{"formula": "Ca4SbTe2Cl", "sg": "I4/mmm", "xc": "DFT (r2SCAN)", "V/N [Å³ per atom]": 31.3}
{"formula": "HfRuRhGa", "sg": "F-43m", "xc": "rev-vdW-DF2", "V/N [Å³ per atom]": 15.2}
{"formula": "LaRu2SiAs", "sg": "I4mm", "case": "under biaxial strain of +0.5% in the (001) plane", "xc": "HISS", "V/N [Å³ per atom]": 17.9}
{"formula": "Ba2ZnF6", "sg": "P-3m1", "case": "uniaxially strained by +1.5% along [0001]", "xc": "SevenNet-0 (machine-learned potential)", "V/N [Å³ per atom]": 15.4}
{"formula": "SnGe5Pb2", "sg": "R3m", "xc": "optB88-vdW", "V/N [Å³ per atom]": 29.9}
{"formula": "scheelite ScVO4", "case": "under biaxial strain of +1.5% in the (001) plane", "xc": "DFT (PBEsol)", "V/N [Å³ per atom]": 10.4, "expt.": "unstrained ScVO4 (I41/amd): volume = 11.72 Å³/atom (diffraction)"}
{"formula": "B3As2Sb", "sg": "I-4m2", "case": "+1% biaxial strain in the (001) plane", "xc": "WC", "V/N [Å³ per atom]": 15.2}
{"formula": "Hf3Cu2Zn", "sg": "P4/mmm", "xc": "PET-OMat-S (machine-learned potential)", "V/N [Å³ per atom]": 17.3}
{"formula": "SiCO4", "sg": "C2221", "xc": "DFT (r2SCAN)", "V/N [Å³ per atom]": 10.1}
{"formula": "Ga4Se3S5", "sg": "P1", "case": "under biaxial strain of +1.2% in the (001) plane", "xc": "DFT (r2SCAN)", "V/N [Å³ per atom]": 24.3}
{"formula": "Ta2W2Cu", "sg": "I4/mmm", "xc": "DFT (r2SCAN)", "V/N [Å³ per atom]": 15.9}
{"formula": "Rb4Li2BiSb", "sg": "Amm2", "xc": "DFT (PBEsol)", "V/N [Å³ per atom]": 39.1}
{"formula": "NbZn2Ga", "sg": "P4/mmm", "case": "-1.5% uniaxial strain along [100]", "xc": "DFT (r2SCAN)", "V/N [Å³ per atom]": 14.9}
{"formula": "K2SrCdNiS4", "sg": "Cm", "xc": "MACE-MPA-0 (machine-learned potential)", "V/N [Å³ per atom]": 27.1}
{"formula": "As2OS2", "sg": "P1", "xc": "r²SCAN+D3(BJ)", "V/N [Å³ per atom]": 20.7}
{"formula": "Zn2SnSiSbP3", "sg": "P1", "xc": "hybrid DFT (HSE06)", "V/N [Å³ per atom]": 22.8}